First-principles data

[HSE06] CeSr2O4 (010) (Pbam, #55), 10.3 Å film: theoretical direct gap Eg,dir = 4.185 eV
[PBEsol] Rb2PdF3Cl (Amm2), neutral Rb vacancy, 28-atom cell: total magnetization of the cell = 1 μ_B, largest single-site spin moment (m_max) = 0.154 μ_B
[MACE-MPA-0+D3(BJ) (machine-learned potential)] As2Se3 (C2/m, #12), scandium substitutional on arsenic (6-fold site), 1 in 12: energy of substitution = -3.89 eV
[r2SCAN+D4] Zn2Cu3Mg (10-10) (P63/mmc, #194), 10.8 Å film: E_vac − EF = 4.29 eV
[GW (G0W0 from PBEsol)] Bi2O2Se (001) (C2/c, #15), 5.7 Å film: theoretical band gap = 3.64 eV
[PBEsol] cubic CdCsCl3, neutral vacancy on the cesium sublattice, 40-atom cell: theoretical max. energy gap near EF = 1.659 eV, theoretical occupied-unoccupied gap = 0.000 eV [lab value: undoped CdCsCl3 (P63/mmc): optical gap = 4.75 eV (optical absorption)]
[PBEsol] Ga2AgPd8 (C2/m, #12): formation energy = -0.36 eV/atom
[r2SCAN+D3(BJ)] NbS2Br2 (C2/m, #12), isolated sheet, 1 layer: electron affinity = 4.00 eV